| Formula | Symmetry | Case | Method | Remark | Result | observed |
|---|---|---|---|---|---|---|
| trigonal SnSi4C5 | P3m1, no. 156 | N substitutional on C (site 3 of 5), 1 in 20 | DFT-LDA | - | computed maximum gap around the Fermi energy 0.212 eV; computed E_gap (HOMO-LUMO) 0.000 eV | - |
| orthorhombic Y3Sc4InN8 | Pmmm, no. 47 | neutral antisite Y on the Sc sublattice, 32-atom cell | r2SCAN+rVV10 | - | computed maximum gap around the Fermi energy 0.641 eV; computed E_gap (HOMO-LUMO) 0.641 eV | - |
| tetragonal MnFe2Ni | P4/mmm, no. 123 | - | PET-OMat-S (machine-learned potential) | without LO-TO splitting | highest Γ-point phonon frequency 258 cm^-1 | - |
| GaN | - | (10-10)-oriented film, about 14 Å thick, with In for the outermost Ga | DFT (PBE) | - | computed bandgap energy 0.60 eV | - |
| trigonal GaVC2 | P3m1, no. 156 | (11-20) face, 6.7 Å film | DFT (PBE) | - | work function 4.14 eV | - |
| orthorhombic TiVSi4 | F222, no. 22 | (110) face, 4.0 Å film | DFT (PBEsol) | - | average nearest-neighbor distance ⟨dNN⟩ 2.483 angstrom; extent of the slab's atomic coordinates along the surface normal 2.330 angstrom; smallest interatomic separation 2.429 angstrom | - |
| rhombohedral Sn2SeTe | R-3m, no. 166 | - | DFT (PBEsol) | - | cell volume per atom 28.6 Å3/atom | - |
| monoclinic Cs4BiNbBr3Cl9 | Cm, no. 8 | - | DFT (PBE) | - | enthalpy of formation -1.58 eV atom⁻¹ | - |
| hexagonal Ti4SiPd | P-6m2, no. 187 | - | DFT (PBE) | - | lattice constant a 4.478 angstrom; c 5.491 angstrom; mass density 5.677 g cm⁻³; average nearest-neighbor distance ⟨dNN⟩ 2.554 angstrom; smallest interatomic separation 2.491 angstrom | - |
| ZnTe | F-43m | - | SevenNet-l3i5 (machine-learned potential) | - | cell volume per atom 29.6 Å3/atom | volume = 28.22 Å³/atom (diffraction) |
| W2Te3S | - | two-dimensional (2D) nanosheet | r2SCAN meta-GGA | doubtful | ionisation energy 4.68 eV | - |
| β-NiMn | - | (110) face, 6.2 Å film | r2SCAN meta-GGA | doubtful: it includes the strain energy of another functional's geometry | surface energy per unit area 2.03 J m⁻² | - |
| Rh2As | Fm-3m | P substituting for As, 1 in 8 | DFT (PBEsol) | - | substitutional energy -1.04 eV | - |
| monoclinic Pt6NiPdSi8 | Cm, no. 8 | - | DFT (PBEsol) | - | N(E) within ~0.4 eV of EF 0.254 states/eV per atom; ΔE_mix vs. Pm Pt3NiSi4 and Pm Pt3PdSi4 2.178 meV/atom | - |
| PdNiSi2 | Pmn21 | - | r2SCAN meta-GGA | - | N(E) within ~0.2 eV of EF 0.286 states/eV per atom | - |
| tetragonal Si5C2Ge3 | I-4m2, no. 119 | - | DFT-LDA | doubtful: it includes the strain energy of another functional's geometry | enthalpy of formation 0.31 eV atom⁻¹ | - |
| θ-Al2O3 | C2/m, no. 12 | (001) face, 22.0 Å film | DFT (PBE) | - | computed bandgap energy 2.79 eV | bulk Al2O3 (θ, C2/m): band gap = 7.4 eV |
| monoclinic In4Te2SeS | Cm, no. 8 | - | PBE+D3(BJ) | - | average layer-to-layer distance 8.376 angstrom | - |
| Bi3SbTe4Se2 | - | two-dimensional (2D) nanosheet | SevenNet-l3i5 (machine-learned potential) | - | mixing energy relative to isostructural Bi3SbTe6 and Bi3SbSe6 sheets 13.35 meV/atom | - |
| antiferrodistortive SrTiO3 | - | - | HSE06 hybrid DFT | - | computed bandgap energy 3.43 eV | band gap = 3.22 eV (perovskite, single crystal, 8 K, photoluminescence) |
| trigonal Sn4S7Se | P3m1, no. 156 | P substitutional on S (site 3 of 7), 1 in 21 | DFT-LDA | - | total spin magnetic moment of the cell 1 μB; highest spin magnetic moment among all atomic sites 0.556 μB | - |
| marcasite-type RuSb2 | Pnnm | (100) surface, 9.0 Å film | DFT (PBE) | - | average nearest-neighbor distance ⟨dNN⟩ 2.592 angstrom; extent of the slab's atomic coordinates along the surface normal 8.270 angstrom; smallest interatomic separation 2.563 angstrom | - |
| trigonal MgHg2STe2 | P3m1, no. 156 | Ga substitutional on Mg, 1 in 4 | DFT (PBEsol) | - | substitutional energy 1.23 eV | - |
| orthorhombic Cs2PtIBr3 | Amm2, no. 38 | Te substitutional on I, 1 in 4 | DFT (PBEsol) | - | lattice constant a 4.903 angstrom; lattice parameter b 11.38 angstrom; c 10.63 angstrom; average nearest-neighbor distance at the doped site 2.521 angstrom; per-atom volume change ΔV/V0 0.375 % | - |